Computed values

cubic TiNH (F-43m)
functional: SCAN+rVV10
calculated electronic band gap: 0.7 eV

orthorhombic HfTi2N3 (Immm), with the lattice vectors of Ti2NbN3
functional: PBEsol
electron-phonon resistivity at 300 K: 15 μΩ cm

monoclinic WCrCl2F4 (C2/m)
functional: PBEsol
cell volume per atom: 18 Å³/atom

orthorhombic Cu3Ba2S5 (Cmmm)
functional: PBEsol
average DOS within approximately ±0.2 eV of the Fermi level: 0.331 states/eV per atom

BaNi2P2 (I4/mmm), +2.4% biaxial strain in the (001) plane
functional: CHGNet 0.3.0 (machine-learned potential)
cell volume per atom: 19 Å³/atom

monoclinic Al3Ga2Sb5 (C2)
functional: PBEsol
calculated electronic band gap: 0.8 eV

trigonal RuSrTeO6 (P312)
functional: PBEsol
remark: without LO-TO splitting
highest phonon wavenumber at q = 0 (without LO–TO splitting): 659 cm⁻¹

tetragonal Co2CsP2 (I4/mmm)
functional: GAM
second-order elastic constant C33: 76.26 GPa
second-order elastic constant C44: 25.37 GPa
Poisson's ratio νH in the Hill approximation: 0.242
longitudinal sound velocity vl (polycrystalline): 4.320 km s⁻¹
speed of sound (shear waves, polycrystal): 2.519 km s⁻¹
elastic-constant Debye temperature TD: 304.6 K

MgAg2SiSe4 (I-42m)
functional: PET-OMat-S (machine-learned potential)
bulk modulus B: 48 GPa

tetragonal In3Fe (P42/mnm), with the lattice vectors of RuIn3
functional: HSE06
calculated electronic band gap: 0.0 eV

monoclinic YNa2SbO4 (P2/m)
functional: HSE06
cell volume per atom: 14 Å³/atom

orthorhombic Bi3Mg4Sr2Sb (Amm2)
functional: PBEsol
cell volume per atom: 30 Å³/atom

tetragonal Bi2MgSrNa2 (P-4m2)
functional: LDA
remark: without LO-TO splitting
highest phonon wavenumber at q = 0 (without LO–TO splitting): 199 cm⁻¹

hexagonal In2SrP2 (P63/mmc)
functional: optB86b-vdW
remark: doubtful: it includes the strain energy of another functional's geometry
formation energy from the elements: -0.6 eV atom⁻¹

BiSbOS2 (P4/nmm), -3% biaxial strain in the (001) plane
functional: LDA
calculated electronic band gap: 0.0 eV

cubic GaNiP (F-43m)
functional: r²SCAN
bulk modulus B: 135 GPa

monoclinic gold(III) phosphate (AuPO4) (C2/c)
functional: N12-SX
calculated electronic band gap: 3.8 eV

Cr2Mn (Cmcm)
functional: MEAM (force field)
lowest optical phonon frequency at Γ (imaginary shown as negative): 100.3 cm⁻¹

CdInPSe (R3m)
functional: LDA
elastic-constant Debye temperature TD: 240.0 K

Cu3VS3Se (R3m)
functional: PBEsol
electron band mass: 1.60 mₑ

monoclinic GaAgSe2O8 (C2/m), ε_biax = -1% in the (001) plane
functional: HSEsol
calculated Eg (direct): 3.392 eV

CdZnSSe (R3m), -1.5% uniaxial strain along [0001]
functional: HSE06
calculated Eg (direct): 1.722 eV
measured: Cd0.5Zn0.5S0.5Se0.5 (wurtzite, P63mc): band gap = 2.45 eV (film, 300 K, optical transmission)

monoclinic Ti3Ta5C4 (Cm)
functional: GAM
remark: doubtful: the cell and its end members may not have kept one structure
formation energy referenced to the P-3m1 phases of Ti2C and Ta2C: 16.66 meV atom⁻¹

monoclinic Sc3Se2S2 (C2/m), +3% biaxial strain in (001), no Poisson relaxation
functional: PBEsol
remark: without LO-TO splitting
highest phonon wavenumber at q = 0 (without LO–TO splitting): 293 cm⁻¹

tetragonal Al3GaN4 (P-4m2), +2% biaxial strain in (100), no Poisson relaxation
functional: GLLB-SC
calculated electronic band gap: 4.8 eV
measured: Al0.75Ga0.25N (alloy, wurtzite, P63mc): band gap = 5.25 eV (film, 300 K, deep-UV photoluminescence)

WO3 (P-421m), -1.5% biaxial strain in the (100) plane
functional: r²SCAN+rVV10
cell volume per atom: 13 Å³/atom
measured: unstrained WO3 (P21/c): volume = 13.24 Å³/atom (diffraction)

trigonal PtZrHfTe6 (P3m1)
functional: r²SCAN+rVV10
remark: doubtful: it includes the strain energy of another functional's geometry
formation energy from the elements: -0.8 eV atom⁻¹

SrZn2GaSi (I4mm), +0.8% uniaxial strain along [100]
functional: r²SCAN
lowest optical phonon frequency at Γ (imaginary shown as negative): 80.06 cm⁻¹

chalcopyrite MgGeSb2
functional: HSE06
calculated electronic band gap: 1.0 eV

FeCo5 (P-62m)
functional: PBEsol
calculated electronic band gap: 0.0 eV

TiTaCu2 (P-6m2)
functional: EAM (force field)
lowest optical phonon frequency at Γ (imaginary shown as negative): 55.81 cm⁻¹

monoclinic ScBr2I (C2/m), with the lattice vectors of TlBr2I
functional: rVV10
remark: without LO-TO splitting
highest phonon wavenumber at q = 0 (without LO–TO splitting): 160 cm⁻¹